Computed values

* SnTiS<sub>3</sub>Se [No. 6], 2D sheet, 2 monolayers: mTASK (remark: doubtful) ionization potential 6.28 eV
* BiK<sub>3</sub>O<sub>4</sub> [No. 2]: PET-OMat-S (machine-learned potential) volume 20.0 Å³/atom [measured: volume = 18.71 Å³/atom (diffraction)]
* LuLaO<sub>3</sub> [No. 148], (0001) face, 10.2 Å thick layer: DFT (PBEsol) calculated smallest direct gap 1.980 eV [measured: bulk LuLaO3 (perovskite, Pnma): optical gap = 5.6 eV]
* SnAgFrCl<sub>6</sub> [No. 149]: HISS electron effective mass 0.83 m_e
* Bi<sub>2</sub>Co<sub>2</sub>TaSc [No. 31]: HSE03+SOC calculated band gap 0.91 eV
* tetra-auricupride (CuAu), (101) face, 19.9 Å thick layer: r2SCAN meta-GGA mean distance to the nearest neighbour 2.672 Å, distance between the film's outermost nuclei 18.05 Å, shortest distance between two atoms 2.659 Å
* Ir<sub>8</sub>Nb [No. 139], neutral V<sub>Ir</sub> defect (next to 10 Ir and 2 Nb), supercell size: 27 atoms: HSE06 hybrid DFT density of states within about 0.4 eV of the Fermi level 0.715 states/eV per atom
* CrB-type VB [No. 63], (100) face, 7.5 Å thick layer: HSE06 hybrid DFT (remark: doubtful: it includes the strain energy of another functional's geometry) surface energy 4.88 J/m2
* IrK<sub>2</sub>Cl<sub>2</sub>Br<sub>4</sub> [No. 12]: r2SCAN meta-GGA formation energy -1.28 eV/atom
* Ag<sub>2</sub>RuV [No. 129], neutral vanadium antisite on the Ru site, supercell size: 32 atoms: r2SCAN meta-GGA density of states within about 0.4 eV of the Fermi level 0.531 states/eV per atom
* AgBiOSe [P4/nmm]: r²SCAN+D3(BJ)-ATM formation energy -0.74 eV/atom
* MoV<sub>6</sub> [No. 12], (100) face, 8.9 Å thick layer: DFT-LDA density of states within about 0.2 eV of the Fermi level 1.395 states/eV per atom
* SnAu [No. 62], (100) face, 13.0 Å thick layer: DFT (PBEsol) calculated band gap 0.00 eV [measured: bulk SnAu (B8_1, P63/mmc): band gap = 0 eV (a metal, no gap)]
* NbTi<sub>2</sub>Ge<sub>2</sub> [No. 127], (100) face, 6.8 Å thick layer: r²SCAN+D3(BJ) work function 4.08 eV
* Ga<sub>5</sub>CuTi<sub>4</sub> [No. 83], (110) face, 8.8 Å thick layer: DFT-LDA density of states within about 0.2 eV of the Fermi level 0.990 states/eV per atom
* Zn<sub>2</sub>CdS<sub>2</sub>Se [No. 160], neutral V<sub>Zn</sub> defect (next to 3 S and 1 Se), 24-atom supercell, referenced to the pure elements: r²SCAN+D4 formation energy 3.89 eV